Calculated properties

Crystal; Symmetry; Case; expt.; Functional; Volume [Å³/atom]
NaLa2CoO6; P21/c; -; -; r²SCAN; 12
MgCO3; Cmcm; -; MgCO3 (R-3c): volume 9.32 Å³/atom (diffraction); r2SCAN+rVV10; 9
monoclinic La2Mg2O12SbSr2Ta; P21; -; -; HSE06; 13
tetragonal GeW; P4/nmm; -; -; r²SCAN; 15
tetragonal CaNiSi; P4/nmm; -; -; r²SCAN; 18
monoclinic Cs3O11Ti5; P21/m; -; -; r²SCAN; 15
potarite (PdHg); P4/mmm; -; volume 16.91 Å³/atom (diffraction); r²SCAN; 17
tetragonal FeMg6NiO8; P4/mmm; -; -; r2SCAN+U; 9
cubic PtZn3; Pm-3n; -; -; r²SCAN; 14
tetragonal NTaW; P4/nmm; -; -; r2SCAN+rVV10; 12
tetragonal Br2ClCsRb2; I4/mmm; -; -; r2SCAN+rVV10; 41
triclinic LaMn8O48Se8Sr7; P1; -; -; r2SCAN+U; 13
cubic Ba25O32Ra7; Pm-3m; -; -; LDA; 21
Na3Mo3Sb2As; P21/m; no spin; -; r2SCAN+rVV10; 22
monoclinic Cl15Li31MnO8S; Cm; -; -; r²SCAN; 13
Pt6Cu2Zn; P-31m; -; -; r²SCAN; 14
tetragonal CdGa3Ni4Pb; P4/nmm; -; -; PBEsol; 14
trigonal Ba2P2S6 (barium hexathiohypodiphosphate); P-3m1; -; Ba2P2S6 (P21/c): volume 25.44 Å³/atom (diffraction); r2SCAN+rVV10; 24
monoclinic CsN30Y30; C2/m; -; -; r2SCAN+rVV10; 15
monoclinic Bi2Ca6S9; C2/c; -; -; r²SCAN; 25
tetragonal GeLiPt2; I4/mcm; -; -; r²SCAN; 15
MnP-type cobalt arsenide; -; -; volume 13.52 Å³/atom (diffraction); r²SCAN; 13
tetragonal Ca7Cu8O16Zn; P-4m2; -; -; HSE06; 12
Ru5ZnAl7; P-1; -; -; r²SCAN; 13
Pb2TiO2F4; Aea2; -; -; r²SCAN; 13
orthorhombic CsFGeO; Pna21; -; -; HSEsol; 25
orthorhombic Hf6N2Po; C2221; -; -; r²SCAN; 18
orthorhombic HfN6Ta2Th; Pmc21; -; -; r²SCAN; 12
cubic Bi3Rh; Im-3; -; -; r2SCAN+rVV10; 28
CrB-type CuZr; -; -; -; r²SCAN; 17
monoclinic AlCuMn2O6; C2/m; -; -; r2SCAN+U; 12
triclinic Cu2O15V6; P-1; -; -; r²SCAN; 12